Computed values

With SevenNet-0 (machine-learned potential), we obtain for trigonal LaYO3 in P3m1, no. 156 a mean atomic volume of 15.3 Å³ per atom.
Calculations on rhombohedral FeRu in R-3m, no. 166 with PET-OMat-S (machine-learned potential) (remark: not the ground state; without LO-TO splitting) yield a top zone-centre optical mode of 207 cm^-1.
With PBE+rVV10L, we obtain for cubic Mn3Ge in Pm-3m, no. 221 (remark: doubtful) a largest atomic spin magnetic moment of 1.702 Bohr magnetons. Experiment gives Mn3Ge (Pm-3m) an ordered moment of 0.87 μB (powder, for Mn, saturation magnetisation per Mn).
Calculations on orthorhombic ZrAg5Sn2 in Pmm2, no. 25 with r²SCAN yield an E_form of -0.02 eV per atom.
Calculations on monoclinic Ba2SnRuO6 in C2/m, no. 12 with MACE-MPA-0 (machine-learned potential) yield an incompressibility of 118 GPa.
Calculations on a sheet of ReWSe4 with WC yield a calculated VBM–CBM gap of 0.00 eV.
Calculations on tetragonal KBa4Bi3O in I4/mcm, no. 140 (same cell size and shape as KBa4Sb3O) with GGA-PBE yield an average nearest-neighbor distance of 2.901 angstrom and a mean distance between the Bi site and its first-shell neighbors of 3.887 angstrom.
With SevenNet-l3i5 (machine-learned potential), we obtain for Mo3TlTe3 in P63/m (-0.5% biaxial strain in the (10-10) plane) a mean atomic volume of 27.1 Å³ per atom. When unstrained Mo3TlTe3 (P63/m) is measured, the volume is 25.20 Å³/atom (diffraction).